Crystal  Space group  Case  Functional  Remark  Result  expt.
Cr₃CoS₄Br₄  -  sheet, ε_xx = +2.4%, other strain components zero, x ∥ shortest lattice vector  PBE+U  -  net magnetization 0.9 Bohr magnetons per atom  -
W₂GeSiO₈  Cmm2  -  optB86b-vdW  -  calculated VBM–CBM gap 0.0 eV  -
aluminum tantalate (AlTaO₄)  P-4m2  -  PBEsol  -  a-axis length 3.386 Å; lattice parameter c 5.108 Å; mass per unit volume 7.710 g cm⁻³; mean nearest-neighbour distance 1.910 Å; shortest O nearest-neighbour distance 1.910 Å; longest O–neighbour distance in the first coordination sphere 1.910 Å  AlTaO4 (alumotantite, Pbcn): density 7.47 g/cm³
MoFeSn  P63/mmc  -3% biaxial strain in the (0001) plane, other dimensions held  PET-OMat-S (machine-learned potential)  -  strain-induced change in total energy 35.04 meV/atom; avg. in-plane stress (+ = tension) -12.39 GPa  -
Si₂CGe  R3m  -  rSCAN  -  average DOS within approximately ±0.2 eV of the Fermi level 0.190 states/eV per atom; mean Fermi speed 6.307 10⁵ m/s  -
BiSb₃Te₆  Pm  [010] axis strained uniaxially by -1%  PBE+D3(BJ)  -  calculated VBM–CBM gap 0.0 eV  unstrained BiSb3Te6 (alloy, R-3m): band gap 0.17 eV (FTIR absorption edge)
RuCoPdSi₆  I4mm  -  PBE  doubtful: it includes the strain energy of another functional's geometry  formation energy per atom -0.3 eV/atom  -
Fe₃Co₂Ni  P-3m1  -  SevenNet-0 (machine-learned potential)  -  stiffness matrix element C11 163.6 GPa; stiffness matrix element C12 79.67 GPa; stiffness matrix element C13 50.52 GPa; stiffness matrix element C33 207.0 GPa; stiffness matrix element C44 18.54 GPa  -